Simulation summary

When CsAuCl2 (Pa-3, no. 205) is calculated with HSE06 hybrid DFT, the calculated Eg is 5.02 eV.
When lithium nitridoferrate(III) (Li3FeN2) (Ibam, no. 72) is calculated with r2SCAN meta-GGA, the maximum magnetic moment on an individual atom is 2.97 μB, the saturation magnetization is 0.00 T and the E(lowest non-FM order) − E(FM) is -747 meV per magnetic atom.
When Cr(SO4)F (I-4, no. 82) is calculated with r2SCAN meta-GGA, the average volume per atom is 10.4 Å³/atom.
We ran r2SCAN+rVV10 on CsRbAu2Cl6 (I-4m2, no. 119) and found that its heat of formation is -1.29 eV/atom.
When Y6FeTe2 (P-62m) is calculated with DFT (PBE), the density is 5.80 g cm⁻³, the formation energy with respect to competing phases is 10 meV/atom, the atomisation energy per atom is 4.51 eV/atom and the total density of states (TDOS) at EF is 1.05 per eV per atom.
We ran HSE06, on the structure from HSE06 on CaCu2S2 (P-3m1, no. 164) and found that its optical dielectric constant ε∞ calculated with HSE06 is 6.32.
When scandium carbodiimide (Sc2(CN2)3) (C2/m, no. 12) is calculated with r2SCAN meta-GGA, the heat of formation is -0.86 eV/atom.
When HfSiS (Pnma, no. 62) is calculated with r2SCAN meta-GGA, the density is 7.29 g cm⁻³, the atomisation energy per atom is 5.52 eV/atom and the total density of states (TDOS) at EF is 0.12 per eV per atom.
We ran r2SCAN meta-GGA on Sr2NbMoO6 (C2, no. 5) and found that its magnetic moment is 0.00 μB per atom.
When Lu4Ta3Os9 (Pm-3m, no. 221) is calculated with r2SCAN meta-GGA, the maximum magnetic moment on an individual atom is 0.58 μB, the saturation magnetization is 0.04 T, the magnitude of the spin polarization at the Fermi level is 55 % and the E(lowest non-FM order) − E(FM) is 20 meV per magnetic atom.
We ran r2SCAN+rVV10 on Pb2ThO4 (P4/nmm, no. 129) and found that its shear modulus of elasticity is 36 GPa and its E-modulus is 87 GPa.
We ran DFT (PBE) on zinc telluride (ZnTe) (P-1, no. 2) and found that its calculated smallest direct band-gap energy Eg,dir is 0.79 eV. When ZnTe (F-43m) is measured, the band gap is 2.39 eV (2 K).
We ran r2SCAN+U+rVV10 on NiTeO4 (P21/c, no. 14) and found that its heat of formation is -1.22 eV/atom.
When NaB2F7 (Pnn2, no. 34) is calculated with DFT (PBE), the calculated Eg is 7.94 eV.
When auric chloride (AuCl3) (P21/c, no. 14) is calculated with HSE06 hybrid DFT, the calculated smallest direct band-gap energy Eg,dir is 2.52 eV.
We ran HSE06 hybrid DFT on NaBeAs (P4/nmm) and found that its average volume per atom is 17.2 Å³/atom. Experiment gives NaBeAs (P63/mmc) a volume of 18.85 Å³/atom (diffraction).
When FeSbO4 (Pnc2) is calculated with r2SCAN+U, the magnetic moment is 0.00 μB per atom.
We ran rev-vdW-DF2 on GeAsF7 (R3m, no. 160) and found that its average volume per atom is 18.4 Å³/atom.
When Co4F11 (P1) is calculated with r2SCAN+U, the average volume per atom is 12.6 Å³/atom.
We ran HSE06 hybrid DFT on Sr2MnTeO6 (Fm-3m) and found that its average volume per atom is 13.0 Å³/atom.
When GdBiS3 (R3c, no. 161) is calculated with r2SCAN+rVV10 (remark: the magnetic order is undecided), the magnetic moment is 0.00 μB per atom.
When LiGdPb6 (P63/mmc) is calculated with r2SCAN meta-GGA (remark: the magnetic order is undecided), the magnetic moment is 0.90 μB per atom.
We ran r2SCAN meta-GGA on barium orthoborate (Ba3(BO3)2) (Cmc21, no. 36) and found that its average volume per atom is 18.0 Å³/atom.
When tantalum oxide trifluoride (TaOF3) (P212121, no. 19) is calculated with r2SCAN+rVV10, the calculated smallest direct band-gap energy Eg,dir is 5.33 eV.
When Cs2Zn3S4 (Ibam) is calculated with HSE06 hybrid DFT, the average volume per atom is 26.2 Å³/atom.
When MnScTiO4 (Imma, no. 74) is calculated with r2SCAN+U, the density is 4.19 g cm⁻³ and the formation energy with respect to competing phases is 104 meV/atom.
We ran r2SCAN with spin-orbit coupling on BaAl2Te4 (P4/nbm, no. 125) and found that its r2SCAN spin splitting at the valence band maximum is 0.000 meV, its Rashba parameter at the VBM (r2SCAN) is 0.00 eV Å, its r2SCAN spin splitting at the conduction band minimum is 0.000 meV, its CBM Rashba splitting parameter calculated with r²SCAN is 0.00 eV Å and its valence-band-edge valley splitting calculated with r²SCAN is 0.000 meV.
When Pa3Ge (Pm-3m) is calculated with r2SCAN meta-GGA, the incompressibility is 114 GPa.
When BaLaPS (P4/nmm, no. 129) is calculated with HSE06 hybrid DFT, the calculated Eg is 0.64 eV.
We ran r2SCAN meta-GGA on BiCoTe (P213, no. 198) and found that its calculated Eg is 0.28 eV.
When EuSO4·H2O (P1) is calculated with r2SCAN meta-GGA (remark: the magnetic order is undecided), the magnetic moment is 0.78 μB per atom.
We ran r2SCAN+D4 on S5O8Cl6 (C2, no. 5) and found that its density is 2.07 g cm⁻³ and its formation energy with respect to competing phases is 133 meV/atom.